Q: What does r2SCAN meta-GGA give for the Sr-Ni-Sn compound SrNiSn2 [No. 62]?
A: The ε1 at 633 nm is 1.3 and the imaginary relative permittivity (2nk) at 633 nm is 12.

Task: estimate the r2SCAN+rVV10 result for C30H32N6NiO4P2S4 [No. 2].
Answer: electron occupation of the 3p subshell per sulfur atom 4.6 and DOS-weighted average of E − E_VBM over occupied S 3p states -2.26 eV

Q: What does r2SCAN meta-GGA give for the Sc-Zr-Rh compound ScZr2Rh5 [No. 55]?
A: The modulus of the zirconium nuclear quadrupole coupling e²Qq/h is 4.35 MHz and the highest-frequency Zr NQR line is 1.30 MHz.

Q: What does r2SCAN meta-GGA give for the La-Rh-Pd compound La3Rh7Pd2 [No. 166]?
A: The width of the hyperbolic region is 0.00 eV and the average imaginary part of the interband relative permittivity (800–2500 nm) is 54.

Task: estimate the r2SCAN meta-GGA result for the Zr-Nb-Al compound Zr2NbAl [No. 123].
Answer: enthalpy of formation -0.22 eV per atom

Q: What does r2SCAN meta-GGA give for Sc4PS3 [No. 221]?
A: The λ at the reflectance dip is 530 nm and the reflectance at the dip minimum is 14 %.

Task: estimate the r2SCAN meta-GGA result for MnNiIrAl [F-43m].
Answer: mean net atomic charge of Mn from Bader analysis 0.81 e, mean net atomic charge of Ni from Bader analysis -0.44 e, mean net atomic charge of Ir from Bader analysis -2.42 e and mean net atomic charge of Al from Bader analysis 2.05 e

Q: What does r2SCAN meta-GGA give for titanium palladium aluminum carbide (Ti3PdAl2C) [No. 227]?
A: The interband part of Im ε(ω) at a photon energy of 3 eV is 13 and the interband part of Im ε(ω) at a photon energy of 5 eV is 9.1.

Task: estimate the r2SCAN+U result for chromium titanium tungsten oxide (CrTiWO6) [No. 102].
Answer: mean net atomic charge of Cr from Bader analysis 1.93 e, mean net atomic charge of Ti from Bader analysis 2.42 e, mean net atomic charge of W from Bader analysis 2.92 e and mean net atomic charge of O from Bader analysis -1.21 e

Task: estimate the r2SCAN+rVV10 result for TlHgAsS3 [Cmce].
Answer: atomic volume 25.1 Å³ per atom
As measured, it has a volume of 25.02 Å³/atom (diffraction).

Q: What does HSE06 hybrid DFT give for Li2Ca2P6O18·8H2O [No. 2]?
A: The calculated direct band gap is 7.41 eV and the calculated Eg (with SOC) is 7.34 eV.

Task: estimate the r2SCAN meta-GGA result for Li4ZnAl3 [P-4m2].
Answer: electronic density of states at the Fermi level N(EF) 0.17 per eV per atom

Task: estimate the r2SCAN meta-GGA result for the La-Pt-Au-In compound LaPtAuIn [No. 216].
Answer: plasma energy 6.37 eV, root-mean-square Fermi velocity 7.60 ×10⁵ m/s and bulk resistivity × electron mean free path 10.2 ×10⁻¹⁶ Ω m²

Q: What does r2SCAN meta-GGA give for cesium lead fluoride (Cs4Pb3F10) [No. 139]?
A: The electron density-of-states effective mass is 0.98 mₑ, the effective density of states at the conduction band edge at 300 K is 2.4e+19 per cm³, the E_CB2 − E_CB1 is 0.00 eV, the hole eff. mass is 0.60 mₑ, the hole DOS effective mass is 0.99 mₑ and the effective density of states in the valence band at 300 K is 2.5e+19 per cm³.

Q: What does r2SCAN meta-GGA give for Ru2HfSi [Cmcm]?
A: The mean net atomic charge of Ru from Bader analysis is -0.97 e, the mean net atomic charge of Hf from Bader analysis is 1.69 e and the mean net atomic charge of Si from Bader analysis is 0.25 e.

Q: What does r2SCAN+U+rVV10 give for (NH4)2Cu(PO3F)2·2H2O [No. 12]?
A: The mean atoms-in-molecules (AIM) basin volume for N is 14.6 Å3, the mean atoms-in-molecules (AIM) basin volume for H is 2.4 Å3, the mean atoms-in-molecules (AIM) basin volume for Cu is 8.8 Å3, the mean atoms-in-molecules (AIM) basin volume for P is 2.9 Å3, the mean atoms-in-molecules (AIM) basin volume for O is 15.6 Å3 and the mean atoms-in-molecules (AIM) basin volume for F is 16.4 Å3.